Computed values

YMgO in No. 64 was studied in r²SCAN, where its rigidity modulus equals 22 GPa and its tensile modulus equals 59 GPa. Within r²SCAN, CaAg6O8 in No. 200 is found to have a mean atomic volume of 13.6 Å^3/atom. Within r²SCAN+U, Ba4Mn4SbO3(PO4)(P2O7)3 in No. 1 is found to have a mean atomic volume of 13.5 Å^3/atom. LiLa2YTa2O8F4 in No. 2 was studied in r²SCAN, where its mass density equals 6.57 g/cm3, its energy relative to the most stable decomposition products equals 20 meV per atom and its atomisation energy per atom equals 6.79 eV/atom. Within r²SCAN, ordered Sn0.1Si0.9 in No. 4 is found to have a bulk modulus B0 of 89 GPa. NaLa4As2Te3 in No. 166 was studied in r²SCAN, where its E_form equals -1.78 eV/atom. Within r²SCAN+rVV10, BaFeO4 in No. 62 is found to have a mean atomic volume of 14.8 Å^3/atom. Experimentally, it has a volume of 15.08 Å³/atom (diffraction). NbTeI3 in P2/c was studied in r²SCAN+rVV10, where its magnetic moment equals 0.00 Bohr magnetons per atom. KSbO3 in R-3 was studied in r²SCAN, where its mean atomic volume equals 15.4 Å^3/atom. When it is measured, the volume is 15.11 Å³/atom (diffraction). Within r²SCAN, the (0001) surface of BaSb2O6 in P-31m is found to have a surface formation energy of 0.84 J/m^2. Within HSE06, as a correction to r²SCAN, the (2 2 -1) surface plane of LuBi2ScO8 in No. 15 is found to have a HSE06 ionisation potential (IP) of 8.42 eV and a depth of the HSE06 conduction band minimum below the vacuum level of 6.08 eV. GaAlSeS in No. 186 was studied in HSE06, where its calculated energy band gap equals 2.17 eV. Within r²SCAN, Ba4Sr4CaCd3Mo4O24 in No. 2 is found to have a mass density of 6.01 g/cm3, an energy relative to the most stable decomposition products of 13 meV per atom and an atomisation energy per atom of 5.38 eV/atom. The (310) surface of Mg4CdS5 in I4/m (against: water) was studied in r²SCAN+rVV10, where its E_vac − E_VBM (semilocal DFT) equals 5.46 eV and its electron affinity (semilocal DFT) equals 2.86 eV. 1T-SiTe2 in P-3m1 was studied in r²SCAN+rVV10, where its interlayer sliding barrier equals 1.94 meV/Å² and its interlayer slip barrier (harder-to-shear interface if there are two) equals 1.94 meV/Å². Within r²SCAN, the (0 0 1) surface plane of Ba2PdGe in No. 11 is found to have a surface formation energy of 0.35 J/m^2.